Crystal & Space group & Case & measured & Theory & Remark & Electron affinity [eV] \\
\hline
cubic AlSb & - & (110) facet, 13.1 Å film & electron affinity = 3.65 eV (single crystal, (110) face, photoelectric threshold minus gap) & PBE+D3(BJ) & - & 4.00 \\
Si$_3$GeSn$_2$ & Imm2, orthorhombic & (100) facet, 8.2 Å film, hydrogen-capped & - & PBEsol & - & 3.69 \\
Ga$_2$InAs$_3$ & Imm2, orthorhombic & (010) facet, 6.2 Å film & - & WC & - & 4.87 \\
SnGeBi$_4$Te$_8$ & C2/m, monoclinic & two-dimensional (2D) nanosheet, 1 layer & - & rVV10 & - & 4.50 \\
Ga$_2$Se$_3$ & - & (010)-oriented slab, about 12 Å thick, with S for the outermost Se & - & PBE & - & 4.23 \\
MgZn3O4 & R3m & (11-20) surface, 6.4 Å film & - & PBE+D3(BJ) & - & 4.07 \\
Pb$_5$S$_4$Te & R-3m, rhombohedral & (11-20) facet, 8.6 Å film & - & HSE03 & - & 3.27 \\
Mg$_3$SSe$_2$ & P3m1, trigonal & (11-20) facet, 8.3 Å film & - & LDA & - & 3.68 \\
wurtzite SiGe & P6$_3$mc, hexagonal & (11-20) facet, 7.9 Å film, hydrogen-capped & - & r²SCAN & - & 2.89 \\
zincblende ZnSe & - & (110) facet, 10.0 Å film & electron affinity = 4.12 eV ((110) face, photoemission ionisation energy minus band gap) & rev-vdW-DF2 & - & 4.07 \\
Cs$_2$GeCl$_6$ & - & (111)-oriented slab, about 11 Å thick, with Li for the outermost Cs & - & LDA & - & 6.09 \\
CdMgSSe & P3m1, trigonal & (11-20) facet, 6.3 Å film & - & HSE06@PBE & - & 3.42 \\
MnPS$_3$ & - & two-dimensional (2D) nanosheet & - & PBE & - & 5.16 \\
MoAsF & R3m, rhombohedral & two-dimensional (2D) nanosheet, 2 layers & - & HSE06 & doubtful & 4.82 \\
Al$_5$P$_2$As$_3$ & R3m, rhombohedral & (11-20) facet, 4.0 Å film & - & AM05 & - & 3.56 \\
P & - & point defect Sb$_{P}$ in a sheet, under +0.8% of biaxial strain in its plane, 3.12% Sb & - & HSE06 & doubtful & 3.73 \\
Cd$_2$I$_3$Cl & R-3m, rhombohedral & two-dimensional (2D) nanosheet, 1 layer & - & PBEsol+D3 & - & 3.86 \\
wurtzite BP & P63mc & (10-10) surface, 16.5 Å film & - & PBE+D4 & - & 4.50 \\
Zr$_2$Se$_3$S & - & two-dimensional (2D) nanosheet & - & HSE06@PBE & - & 4.77 \\
GeSi$_2$ & C2/c, monoclinic & (001) facet, 16.2 Å film, hydrogen-capped & - & r²SCAN & - & 3.73 \\
Bi2Sb2SeTe5 & Pm & sheet, 2 layers & - & vdW-DF-cx & doubtful & 4.65 \\
zincblende GaN & F-43m, cubic & (110) facet, 11.1 Å film & GaN (wurtzite, P63mc): electron affinity = 4.1 eV (298 K) & r²SCAN & - & 3.99 \\
rhombohedral MoS$_2$ & - & two-dimensional (2D) nanosheet, 2 layers & MoS2 (P63/mmc): electron affinity = 4 eV & optB88-vdW & doubtful & 4.50 \\
Ga$_3$LiNa$_2$S$_3$Se$_3$ & P31m, trigonal & (10-10) facet, 11.1 Å film & - & PBEsol & doubtful: the cells may differ in a second way, such as a distortion that only some of them made, so their differences needn't come from the stated change & 3.96 \\